{"compound": "TiSSe", "space_group": "P3m1", "method": "PBE+D3(BJ)", "remark": "without LO-TO splitting", "top optical phonon [cm⁻¹]": 359}
{"compound": "SnSiGe2", "space_group": "P3m1", "system": "+2.4% uniaxial strain along [11-20]", "method": "PET-MAD-S 1.6+D3(BJ) (machine-learned potential)", "remark": "without LO-TO splitting", "top optical phonon [cm⁻¹]": 386}
{"compound": "In2NP", "space_group": "P3m1", "method": "PET-MAD-S 1.6 (machine-learned potential)", "remark": "without LO-TO splitting", "top optical phonon [cm⁻¹]": 501}
{"compound": "zincblende GaN", "space_group": "F-43m", "method": "PBEsol", "remark": "without LO-TO splitting", "top optical phonon [cm⁻¹]": 533, "expt.": "highest zone-centre phonon 552 cm⁻¹"}
{"compound": "Zr3Co3Ge2Si", "space_group": "P-6", "method": "PET-OMat-S (machine-learned potential)", "remark": "without LO-TO splitting", "top optical phonon [cm⁻¹]": 396}
{"compound": "SiSn", "space_group": "P6_3mc", "method": "GFN1-xTB (tight binding)", "remark": "without LO-TO splitting", "top optical phonon [cm⁻¹]": 361}
{"compound": "SrSnO2", "space_group": "P4mm", "method": "rev-vdW-DF2", "remark": "without LO-TO splitting", "top optical phonon [cm⁻¹]": 363}
{"compound": "ZrO2", "space_group": "P4_2/nmc", "method": "r2SCAN", "remark": "without LO-TO splitting", "top optical phonon [cm⁻¹]": 647, "expt.": "highest zone-centre phonon 648 cm⁻¹ (tetragonal, powder, Raman spectroscopy)"}
{"compound": "fluorite-type AuAl2", "method": "PET-OMat-S (machine-learned potential)", "remark": "without LO-TO splitting", "top optical phonon [cm⁻¹]": 232}
{"compound": "fluorite-type CoSi2", "system": "biaxially strained by +1.6% in the (001) plane", "method": "vdW-DF2", "remark": "without LO-TO splitting", "top optical phonon [cm⁻¹]": 295}
{"compound": "HgMn5Se2Te4", "space_group": "P3m1", "method": "PET-OMat-S (machine-learned potential)", "remark": "without LO-TO splitting", "top optical phonon [cm⁻¹]": 213}
{"compound": "rutile CoF2", "method": "PBEsol", "remark": "doubtful; without LO-TO splitting", "top optical phonon [cm⁻¹]": 489}